When unstrained InN (P63mc) is measured, the volume is 15.39 Å³/atom (diffraction). Calculations on wurtzite InN (P63mc) (-1.5% biaxial strain in the (0001) plane) with GGA-PBE yield an average volume per atom of 16.0 Å3/atom.